DFT results

Measurements on Ga0.25Al0.75N (alloy, wurtzite, P63mc) find a band gap of 5.25 eV (film, 300 K, deep-UV photoluminescence). We ran LDA on ordered Ga0.25Al0.75N (space group P3m1, No. 156) (+2.4% axial strain in the [0001] direction) and found that its calculated band gap is 3.2 eV. We ran GAM on YFe2Si2 (space group Fmmm, No. 69) and found that its calculated band gap is 0.0 eV. Measurements on Hf2InC (P63/mmc) at ambient pressure find a resistivity of 19 μΩ cm (300 K). When hafnium indium carbide MAX phase (pressure: 12 GPa) is calculated with r2SCAN, the electrical resistivity at 300 K is 11 micro-ohm cm. We ran LDA on TlHfS2Cl (space group P2_1/m, No. 11) (+3% axial strain in the [010] direction) and found that its calculated smallest direct gap is 1.331 eV. We ran vdW-DF-cx on Ca2SnS4 (space group Pbam) and found that its atomic volume is 22 Å³ per atom. When Sr6ZrO8 (space group Fm-3m) (+1.5% uniaxial strain along [111]) is calculated with PBEsol, the low-frequency dielectric constant is 16. When ordered Mg0.25Zn0.75Se0.5Te0.5 (space group P3m1, No. 156) (biaxially strained by -3.6% in the (0001) plane, cell otherwise fixed) is calculated with r²SCAN+D3(BJ), the strain energy is 28.15 meV/atom and the mean in-plane stress (negative in compression) is -5.161 GPa. We ran LDA on Cs2ScInTe4 (space group C2, No. 5) and found that its directional harmonic mean hole mass ⟨1/m_h*⟩⁻¹ is 0.819 m_e.